First-principles data

With HSE06, we obtain for GaP (P63/mmc) (at 1.5 GPa) a calculated smallest direct gap of 1.227 eV. As measured, GaP (phase not stated) at ambient pressure has a smallest direct gap of 2.77 eV (4 K).

With PBE+U, we obtain for PbFeBO4 (Pnma) a maximum spin magnetic moment on a single atom of 4.310 μ_B.

With PBE+D3(BJ), we obtain for AlB3N4 (P-6m2) a directionally averaged hole effective mass (harmonic mean) of 1.242 mₑ.

With PBEsol, we obtain for pyrite-type RuTe2 a volume per atom of 21.6 A^3/atom. As measured, it has a volume of 21.75 Å³/atom (diffraction).

Calculations on PtNi3Al4 (P4/mmm) (biaxially strained by +2% in the (100) plane, cell otherwise fixed) with PBE yield an average nearest-neighbor distance ⟨dNN⟩ of 2.555 Å, a minimum first-shell distance around Pt of 2.651 Å and a maximum first-shell Pt–neighbour separation r_max of 3.007 Å.

With HSE06@PBE, we obtain for CdSnO2 (P4mm) (external pressure of 1.5 GPa) a calculated smallest direct gap of 1.568 eV.

With r²SCAN, we obtain for K2PdC2 (P-3m1) (biaxially strained by -2.25% in the (10-10) plane, cell otherwise fixed) (remark: doubtful) a directionally averaged hole effective mass (harmonic mean) of 0.669 mₑ.

With rigid-ion Morse (force field), we obtain for 2H-CuAlO2 (P63/mmc) (-1.2% biaxial strain in the (0001) plane) a volume per atom of 9.6 A^3/atom. In experiments on unstrained CuAlO2 (P63/mmc), the volume is 9.99 Å³/atom (diffraction).

With LDA, we obtain for WMoTe4 (P-6m2) (remark: doubtful) a directionally averaged hole effective mass (harmonic mean) of 0.543 mₑ.

Calculations on SnGe2O6 (C222) (external pressure of 4 GPa) with SevenNet-0 (machine-learned potential) yield a volume per atom of 17.7 A^3/atom.

With vdW-DF2, we obtain for InB7N8 (Amm2) a calculated smallest direct gap of 0.975 eV.

With PBEsol, we obtain for cubic Laves phase Au2Pb (biaxially strained by +2% in the (001) plane, cell otherwise fixed) (remark: doubtful) a strain energy per atom of 11.31 meV atom⁻¹.

Calculations on a sheet of In3GaSe4 (+2% biaxial strain in its plane) with PBEsol yield a strain energy per atom of 5.719 meV atom⁻¹ and a mean in-plane 2D stress (positive = tensile) of 1.364 N/m.

With LDA, we obtain for Sc2AlBi3 (P-6m2) a DOS within ~0.2 eV of EF of 0.383 states/eV per atom.

Calculations on Hf3W3Al2C4 (P3m1) with PET-OMat-S (machine-learned potential) yield a lowest zone-centre optic mode frequency (negative when imaginary) of 46.55 cm⁻¹.

Calculations on rock-salt SrTe (Fm-3m) with PBEsol yield a calculated Eg of 1.55 eV. Experiment gives it a smallest direct gap of 3.6 eV (optical spectroscopy).

With LDA (VWN), we obtain for SmPd2Ga2 (I4/mmm) (-2% isotropic strain within the (110) plane) a magnetization M of 1.19 μB/atom.

With PBE, we obtain for NbTi3O8 (C222) an E_f of -2.94 eV per atom.

With PBE, we obtain for HfMoCN (R3m) a density ρ of 11.12 g cm⁻³, an average nearest-neighbor distance ⟨dNN⟩ of 2.203 Å, an a-axis lattice constant of 3.166 Å, a unit cell dimension c of 15.51 Å and a ⟨dNN⟩ (Mo site, 6-fold coordination) of 2.229 Å.

Calculations on BaIn2SiGe (I4mm) with PBEsol (remark: doubtful) yield a DOS within ~0.2 eV of EF of 0.385 states/eV per atom.

With rev-vdW-DF2, we obtain for CoGe (R-3m) (+1% isotropic strain within the (11-20) plane) a magnetization M of 0.12 μB/atom.

With r2SCAN+D3(BJ), we obtain for BiBr3 (P6322) (-3% isotropic strain within the (0001) plane) an a-axis lattice constant of 6.721 Å, a unit cell dimension c of 6.676 Å, a density ρ of 5.705 g cm⁻³, an average nearest-neighbor distance ⟨dNN⟩ of 2.856 Å, a minimum first-shell distance around Bi of 2.856 Å and a maximum first-shell Bi–neighbour separation r_max of 2.856 Å. Measurements on unstrained BiBr3 (P21/c) find a density of 5.6 g/cm³ (printed as specific gravity).

Calculations on InGa2P2As (I-4m2) with PET-OMAD-S (machine-learned potential) yield a C44 of 45.12 GPa.

Calculations on GdRhAg (Pnma) with PBE+U yield an a-axis lattice constant of 7.098 Å, a unit-cell parameter b of 4.007 Å and a unit cell dimension c of 8.729 Å.